First-principles data

According to DFT-LDA, ZrZn3 (I4/mmm, No. 139) has a density of states within about 0.2 eV of the Fermi level of 0.376 states/eV per atom.
At the DFT (PBE) level, TiSi (Cmmm, No. 65) (+3% biaxial strain in (001), no Poisson relaxation) shows a density of states within about 0.2 eV of the Fermi level of 0.643 states/eV per atom, an energy relative to the unstrained cell of 17.93 meV/atom and a mean in-plane stress, positive in tension of 7.346 GPa.
According to DFT (PBEsol), L12 TiPt3 (ε_biax = -2.4% in the (001) plane) has a density of states within about 0.2 eV of the Fermi level of 0.429 states/eV per atom, a mean Fermi velocity of 2.804 10⁵ m/s, an energy relative to the unstrained cell of 22.96 meV/atom and a mean in-plane stress, positive in tension of -10.71 GPa.
At the WC level, PdNiSi (F-43m, No. 216) shows a density of states within about 0.2 eV of the Fermi level of 0.618 states/eV per atom and a mean Fermi velocity of 6.574 10⁵ m/s.
According to DFT-LDA, TiTaMo (Imma, No. 74) (applied [100]–[001] shear of +5.4%) has a density of states within about 0.2 eV of the Fermi level of 0.829 states/eV per atom.
According to DFT (PBE), MnFe (P4/mmm, No. 123) (+0.8% uniaxial strain parallel to [001]) (remark: doubtful) has a density of states within about 0.2 eV of the Fermi level of 1.558 states/eV per atom, a mean Fermi velocity of 3.127 10⁵ m/s, an energy relative to the unstrained cell of 0.532 meV/atom and a uniaxial stress, positive in tension of 2.238 GPa.
At the r²SCAN+rVV10 level, MoReTe4 (Cm, No. 8) shows a density of states within about 0.2 eV of the Fermi level of 0.383 states/eV per atom.
According to DFT (PBE), an ultrathin sheet of RuPd4AlI2 (+3% in-plane biaxial strain) has a density of states within about 0.2 eV of the Fermi level of 0.965 states/eV per atom, an energy relative to the unstrained cell of 11.14 meV/atom and a mean in-plane stress, positive in tension of 2.353 N/m.
According to DFT (PBEsol), Pb2HfRuO6 (I4mm, No. 107) has a density of states within about 0.2 eV of the Fermi level of 0.304 states/eV per atom and a spin polarisation near the Fermi level of -79.71 %.
At the TPSS level, Ti2HfCN2 (P3m1, No. 156) shows a density of states within about 0.2 eV of the Fermi level of 0.360 states/eV per atom.
At the r2SCAN meta-GGA level, SnNiTe2 (R-3m, No. 166) shows a density of states within about 0.2 eV of the Fermi level of 0.619 states/eV per atom and a mean Fermi velocity of 7.536 10⁵ m/s.
According to revPBE, RuPt3GeSi3 (Pm, No. 6) has a density of states within about 0.2 eV of the Fermi level of 0.218 states/eV per atom.
According to DFT (PBEsol), RhCo (Pm-3m, No. 221) has a density of states within about 0.2 eV of the Fermi level of 1.616 states/eV per atom, a mean Fermi velocity of 2.837 10⁵ m/s, a spin polarisation near the Fermi level of -68.95 % and a largest spin moment on one atom of 2.052 μB.
At the WC level, InBPAs (P-4m2, No. 115) (remark: doubtful) shows a density of states within about 0.2 eV of the Fermi level of 0.080 states/eV per atom.
In experiments on CoFe (Pm-3m), the ordered moment is 2.8 μB (for Fe, ordered alloy, approximate, neutron diffraction and magnetization). At the PW91 level, CoFe (Cmmm) shows a density of states within about 0.2 eV of the Fermi level of 0.848 states/eV per atom, a mean Fermi velocity of 3.767 10⁵ m/s, a spin polarisation near the Fermi level of -62.92 % and a largest spin moment on one atom of 2.618 μB.
At the rev-vdW-DF2 level, VWN2 (Imm2, No. 44) (ε_biax = +2% in the (010) plane) shows a density of states within about 0.2 eV of the Fermi level of 0.534 states/eV per atom and a mean Fermi velocity of 3.642 10⁵ m/s.
According to DFT (PBEsol), TaVN2 (Imm2, No. 44) (-4.5% strain along the [010] axis, no transverse cell relaxation) (remark: doubtful) has a density of states within about 0.2 eV of the Fermi level of 0.133 states/eV per atom.
At the r2SCAN meta-GGA level, AuCuIn2Sn4 (P-3m1, No. 164) shows a density of states within about 0.2 eV of the Fermi level of 0.341 states/eV per atom.
At the r2SCAN meta-GGA level, Fe2NiZn (P4/mmm, No. 123) shows a density of states within about 0.2 eV of the Fermi level of 0.438 states/eV per atom, a mean Fermi velocity of 5.189 10⁵ m/s, a spin polarisation near the Fermi level of -40.88 % and a largest spin moment on one atom of 2.775 μB.
According to DFT (PBE), Ru5Pt3Ni2 (P2/m) has a density of states within about 0.2 eV of the Fermi level of 1.365 states/eV per atom.
According to DFT-LDA, Co2P (Fm-3m, No. 225) (ε_biax = +2.25% in the (001) plane) has a density of states within about 0.2 eV of the Fermi level of 0.555 states/eV per atom, a mean Fermi velocity of 4.619 10⁵ m/s, an energy relative to the unstrained cell of 18.00 meV/atom and a mean in-plane stress, positive in tension of 11.28 GPa.
At the DFT (PBEsol) level, LaCuGe (P6_3/mmc, No. 194) (at the lattice parameters of LaCuSn) (remark: doubtful) shows a density of states within about 0.2 eV of the Fermi level of 0.218 states/eV per atom.
According to DFT (PBEsol), Ca2AgSn (Amm2, No. 38) (ε_biax = -1.2% in the (100) plane) (remark: doubtful: the k-mesh, or the interpolation on it, may be too coarse) has a density of states within about 0.2 eV of the Fermi level of 0.534 states/eV per atom and a mean Fermi velocity of 4.234 10⁵ m/s.
At the DFT (PBE) level, CrB-type CaSi shows a density of states within about 0.2 eV of the Fermi level of 0.452 states/eV per atom.
At the DFT-LDA level, ZrWSe5 (I4mm, No. 107) (P = 1.5 GPa) (remark: doubtful) shows a density of states within about 0.2 eV of the Fermi level of 0.558 states/eV per atom.
As measured, Ni (Fm-3m) at ambient pressure has an ordered moment of 0.6 μB (for Ni, reduced to saturation at 0 K). At the r2SCAN meta-GGA level, Ni (Fm-3m) (at 3 GPa) shows a density of states within about 0.2 eV of the Fermi level of 1.256 states/eV per atom, a mean Fermi velocity of 3.484 10⁵ m/s, a spin polarisation near the Fermi level of -77.44 % and a largest spin moment on one atom of 0.741 μB.
At the r²SCAN+D4 level, Bi2NClI2 (P-4m2, No. 115) shows a density of states within about 0.2 eV of the Fermi level of 0.185 states/eV per atom.
At the DFT-LDA level, RhCu3 (Cmmm, No. 65) (+1.5% biaxial strain in (001), no Poisson relaxation) shows a density of states within about 0.2 eV of the Fermi level of 0.744 states/eV per atom and a mean Fermi velocity of 3.798 10⁵ m/s.
At the DFT-LDA level, PbSiGe2 (P-4m2, No. 115) (+2.4% uniaxial strain parallel to [100]) (remark: doubtful) shows a density of states within about 0.2 eV of the Fermi level of 0.049 states/eV per atom.
According to DFT (PBEsol), HfTiN (Cmmm, No. 65) (-3% biaxial strain in (100), no Poisson relaxation) has a density of states within about 0.2 eV of the Fermi level of 0.424 states/eV per atom, an energy relative to the unstrained cell of 48.39 meV/atom and a mean in-plane stress, positive in tension of -19.87 GPa.
According to rev-vdW-DF2, GePb2C3 (P3m1, No. 156) has a density of states within about 0.2 eV of the Fermi level of 0.296 states/eV per atom.
According to DFT (PBEsol), Mn2Fe2CoNi3 (P4mm) (+3% biaxial strain in the (001) plane) has a density of states within about 0.2 eV of the Fermi level of 1.219 states/eV per atom, a spin polarisation near the Fermi level of 25.19 %, a largest spin moment on one atom of 2.566 μB, an energy relative to the unstrained cell of 14.91 meV/atom and a mean in-plane stress, positive in tension of 7.474 GPa.